According to PBE, W₅MoN₆ (P-6m2, hexagonal) has a V/N of 10.4 Å³/atom.
According to LDA, tetragonal silicon disulfide has a V/N of 20.8 Å³/atom. Experimentally, it has a volume of 21.34 Å³/atom (diffraction).
According to PBEsol, ordered Mg₀.₂Zn₀.₈S₀.₈Se₀.₂ (R3m, rhombohedral) has a V/N of 20.5 Å³/atom.
According to PET-OMAD-S (machine-learned potential), CoTiNi₂Ge₄ (Pm, monoclinic) ((100) plane strained biaxially by +1%) has a V/N of 14.0 Å³/atom.